Simulation summary

1. VTaSi2 in Pmmm: DFT (LDA) heat of formation -0.30 eV/atom
2. rutile SnO2 in P42/mnm, at 4 GPa: PET-OMat-S (machine-learned potential) cell volume per atom 12.3 Å^3/atom [expt.: SnO2 (P42/mnm) at ambient pressure: volume = 11.92 Å³/atom (diffraction)]
3. L10 NiFe, +3% axial strain along [001] at fixed cross-section: EAM (force field) (remark: without LO-TO splitting) ω_max(Γ) 270 1/cm
4. Sn3TiS2Se6 in P-3m1: PET-OMAD-S+D3(BJ) (machine-learned potential) bulk modulus B0 49 GPa
5. In6P3As2Sb in P-4m2, at 4 gigapascals: DFT-PBEsol relative volume change -5.797 %
6. ordered Mg0.5Zn0.5O in P3m1: DFT-PBE elastic stiffness c33 171.2 GPa, elastic stiffness c44 43.91 GPa
7. Mn2PdZn in P4/mmm: vdW-DF-C09 D(E) averaged from about 0.4 eV below to about 0.4 eV above EF 0.815 states/eV per atom, largest local magnetic moment (spin contribution) 3.779 μ_B
8. MnFeTe2 in P-3m1, +1% uniaxial deformation along [0001]: DFT (LDA) net magnetization 1.20 μB per atom
9. tricobalt tetroxide in Fd-3m: DFT-PBE (remark: doubtful) cell volume per atom 9.3 Å^3/atom [expt.: volume = 9.43 Å³/atom (296 K, diffraction)]
10. BaYCuCoO5 in P4mm, +3% axial strain along [100] at fixed cross-section: CHGNet 0.3.0 (machine-learned potential) strain energy 5.942 meV atom⁻¹, longitudinal stress in uniaxial tension (+) or compression (−) 4.540 GPa
11. SnTiSi2O8 in Pmmm: rigid-ion Morse (force field) Voigt–Reuss–Hill shear modulus 118.5 GPa, E_VRH 309.0 GPa
12. CaTa2O6 in Fm-3m: PBE+U calculated E_gap 2.10 eV [expt.: CaTa2O6 (phase not stated): band gap = 4.0 eV]
13. Fe5CuSe6 in R-3: MACE-MPA-0 (machine-learned potential) cell volume per atom 16.2 Å^3/atom
14. ordered Ta1.5Nb1.5Ge in R32: PET-OMAD-S (machine-learned potential) heat of formation -0.28 eV/atom
15. ordered CdS0.4Se0.4Te0.2 in I-4m2, -3% uniaxial deformation along [001]: DFT-PBEsol min. optical phonon freq. at Γ (imag. as negative) 29.50 1/cm
16. MnFeAs in P4/nmm, +1.5% isotropic strain within the (001) plane: DFT-PBE D(E) averaged from about 0.4 eV below to about 0.4 eV above EF 0.725 states/eV per atom, largest local magnetic moment (spin contribution) 3.163 μ_B [expt.: unstrained MnFeAs (Cu2Sb type, P4/nmm): ordered moment = 3.6 μB (for Mn, M(II) site, mainly Mn)]
17. Zn2Cd4SeTe5 in Pmm2: DFT (LDA) calculated lowest direct bandgap 0.537 eV
18. ordered Sn0.25Si0.75C in P-43m, +1% isotropic strain within the (111) plane: GFN1-xTB (tight binding) strain energy 3.162 meV atom⁻¹, mean in-plane stress σ∥ (positive = tensile) 4.266 GPa
19. ordered Mg0.5Cd0.5WO4 in P2: DFT-PBE (remark: doubtful) direction-averaged hole mass mh (harmonic mean) 2.334 m_0
20. CoAgAl2 in P4/mmm, FM: DFT (LDA) net magnetization 0.09 μB per atom
21. ordered Sn0.2Ge0.8S0.2Se0.8 in C2/m: DFT-PBEsol shortest Sn nearest-neighbour distance 2.878 angstrom, longest Sn bond length in the first coordination shell 2.902 angstrom
22. Ag2NiSn in Pmm2, +1.5% isotropic strain within the (001) plane: DFT-PBE calculated E_gap 0.00 eV
23. magnesium metasilicate in C2/m: DFT-PBEsol calculated lowest direct bandgap 4.664 eV [expt.: MgSiO3 (enstatite, Pbca): band gap = 8.8 eV (300 K, normal-incidence specular reflectance)]
24. ZrGeSi2O8 in C2, -4.5% isotropic strain within the (100) plane: DFT-PBEsol electron effective mass 0.64 m_0
25. Ni3Ga2Sn2 in Cm, +2% axial strain along [100] at fixed cross-section: r²SCAN+rVV10 D(E) averaged from about 0.2 eV below to about 0.2 eV above EF 0.458 states/eV per atom
26. HfPb in Pm-3m: PET-OMat-S (machine-learned potential) (remark: without LO-TO splitting) ω_max(Γ) 105 1/cm
27. CdV2SnO6 in R3: DFT-PBEsol cell volume per atom 12.1 Å^3/atom
28. HfSSe in P3m1, -1% isotropic strain within the (0001) plane: HSE06@PBE calculated lowest direct bandgap 2.372 eV
29. NaAuTe in P63/mmc, -0.5% uniaxial deformation along [0001]: DFT-PBE calculated E_gap 0.00 eV
30. BaNi5Sb3 in Cmcm: DFT-PBE cell volume per atom 18.6 Å^3/atom
31. Sr2ScAsO6 in P4/mmm: PET-OMAD-S (machine-learned potential) bulk modulus B0 143 GPa
32. wurtzite magnesium telluride, +1% (0001) biaxial strain, out-of-plane dimension fixed: hybrid DFT (HSE06) calculated lowest direct bandgap 3.008 eV [expt.: unstrained MgTe (β, wurtzite, P63mc): band gap = 3.49 eV (direct)]